Task: estimate the r2SCAN result for Ti₃GaC₂ (titanium gallium carbide) (space group P6₃/mmc, #194).
Answer: ρ 5.249 g/cc, nearest-neighbor distance averaged over all atoms 2.223 Å, unit cell dimension a 3.082 Å, c 18.26 Å and d_avg (Ti site to first-shell neighbours) 2.139 Å

Task: estimate the HSE06 result for intermetallic Ti₄NiRh (space group P4/mmm, #123) (ε_biax = -3% in the (001) plane).
Answer: computed bandgap energy 0.00 eV

Task: estimate the GAM result for C₅NbSi₃Ti (space group P3m1, #156).
Answer: mean atomic volume 11.6 Å^3/atom

Task: estimate the HSE06+D3 result for C18H22Al2O4Se2 (space group P-1) (at 2 GPa).
Answer: longest Se bond length in the first coordination shell 1.902 Å and relative volume variation -13.08 %

Task: estimate the M05 result for Au₂CdSe₄Si (space group I4̄2m, #121).
Answer: computed smallest direct gap 1.540 eV

Task: estimate the PET-MAD-S 1.6 (machine-learned potential) result for indium niobate (space group P2/c, #13) (ε_biax = -1% in the (001) plane).
Answer: mean atomic volume 11.9 Å^3/atom
Measurements on unstrained InNbO4 (P2/c) find a volume of 11.96 Å³/atom (diffraction).

Task: estimate the PBEsol+DMFT result for ZrTiIr6 (space group Fm-3m) (-0.8% uniaxial strain along [001]).
Answer: largest lasting magnetic moment of any d shell in the paramagnetic regime 0.034 Bohr magnetons, largest instantaneous d-shell moment m_inst 1.562 Bohr magnetons and m*/m_band 1.009

Task: estimate the PET-MAD-S 1.6 (machine-learned potential) result for C54 titanium digermanide (uniaxial strain ε = -3% along [010]).
Answer: mean atomic volume 15.5 Å^3/atom
Experimentally, unstrained TiGe2 (Fddd) has a volume of 15.97 Å³/atom (diffraction).